DFT results

Q: What does r2SCAN meta-GGA give for TiMo [Cmme]?
A: The density of states within about 0.2 eV of the Fermi level is 1.257 states/eV per atom.

Q: What does HSE06+D3(BJ) give for W$_{4}$Se$_{5}$S$_{3}$ [Cm, monoclinic] (-3.6% biaxial strain in the (100) plane)?
A: The computed band gap is 1.45 eV.

Task: estimate the MACE-MPA-0 (machine-learned potential) result for the lithium chromium titanium oxide LiCrTiO$_{4}$ [Imma, orthorhombic] (+1.6% biaxial strain in the (010) plane).
Answer: energy relative to the unstrained cell 3.354 meV/atom and mean in-plane stress, positive in tension 3.120 GPa

Task: estimate the PET-OMAD-S (machine-learned potential) result for WMoSi$_{2}$C$_{4}$ [P3m1, trigonal].
Answer: volume 11.5 Å³ per atom

Q: What does r2SCAN meta-GGA give for InAlPSb [Pmm2, orthorhombic] (+2.4% uniaxial strain along [001])?
A: The volume is 27.5 Å³ per atom.

Q: What does GFN1-xTB (tight binding) give for NbSi6C7 [R3m]?
A: The density of states within about 0.4 eV of the Fermi level is 0.250 states/eV per atom.

Q: What does SevenNet-0 (machine-learned potential) give for FeNiB2 [Amm2]?
A: The energy of formation is -0.31 eV per atom.

Q: What does LAK give for hexagonal La$_{2}$O$_{3}$?
A: The volume is 17.0 Å³ per atom.
Experiment gives La2O3 (Ia-3) a volume of 18.62 Å³/atom (diffraction).

Task: estimate the MACE-MPA-0 (machine-learned potential) result for MgB$_{2}$ZrO$_{6}$ [R$\bar{3}$, rhombohedral].
Answer: lowest optical phonon at the zone centre (negative if imaginary) 150.6 cm⁻¹

Task: estimate the DFT (PBEsol) result for TaNbS2Se2 [P-6m2] (on the lattice of TaReS2Se2).
Answer: computed band gap 0.00 eV

Task: estimate the DFT (PBEsol) result for the cesium sodium cobalt fluoride Cs$_{2}$NaCoF$_{6}$ [R$\bar{3}$m, rhombohedral].
Answer: largest spin moment on one atom 2.986 μB

Task: estimate the DFT (PBEsol) result for the mercury oxide Hg$_{2}$O [Pn$\bar{3}$m, cubic].
Answer: volume 22.8 Å³ per atom

Q: What does PET-OMAD-S+D3(BJ) (machine-learned potential) give for InGa3As4 [P-43m] (-2.4% biaxial strain in the (001) plane)?
A: The volume is 22.8 Å³ per atom.

Task: estimate the GFN1-xTB (tight binding) result for SnSi$_{7}$C$_{8}$ [R3m, rhombohedral].
Answer: computed smallest direct gap 2.353 eV

Task: estimate the r2SCAN meta-GGA result for the barium zirconium tin oxide Ba$_{2}$ZrSnO$_{6}$ [P4/mmm, tetragonal].
Answer: hole mass (harmonic mean over directions) 1.447 m_e

Task: estimate the HSE06@PBE result for Cd$_{3}$Zn$_{3}$S$_{5}$Se [P3m1, trigonal].
Answer: computed smallest direct gap 2.219 eV